First-principles data

1. rhombohedral Cd₅Sn₃Se₈ in R3̄m, No. 166: optPBE-vdW mean atomic volume 25.6 Å^3/atom
2. cubic ordered Mg₀.₇₅Hg₀.₂₅Te in P4̄3m, No. 215, +3% [001] uniaxial strain: HSE06 mean atomic volume 34.3 Å^3/atom
3. rhombohedral CdCN₂ in R3̄m, No. 166, +1.5% [112̄0] uniaxial strain: BLYP mean atomic volume 14.4 Å^3/atom [measured: unstrained CdCN2 (R-3m): volume = 13.10 Å³/atom (diffraction)]
4. tetragonal Fr₂WOCl₅ in I4mm, No. 107, at a pressure of 8 GPa: PBEsol mean atomic volume 22.6 Å^3/atom